First-principles data

Ti2FeAl in F-43m by r²SCAN => net magnetization 0.25 Bohr magnetons per atom
cubic MgMn$_{3}$Ni$_{4}$ in Im-3m, cubic by r²SCAN => net magnetization 1.82 Bohr magnetons per atom
triclinic GaMo$_{3}$O$_{6}$ in P1, triclinic by r²SCAN => density ρ 5.04 g/cc, formation energy with respect to competing phases 260 meV/atom, cohesive energy 5.37 eV atom⁻¹
rhombohedral In$_{2}$Se$_{3}$ (diindium triselenide) in R3m, rhombohedral by r²SCAN+rVV10 => mean atomic volume 27.3 Å³/atom [experiment: volume = 27.25 Å³/atom (diffraction)]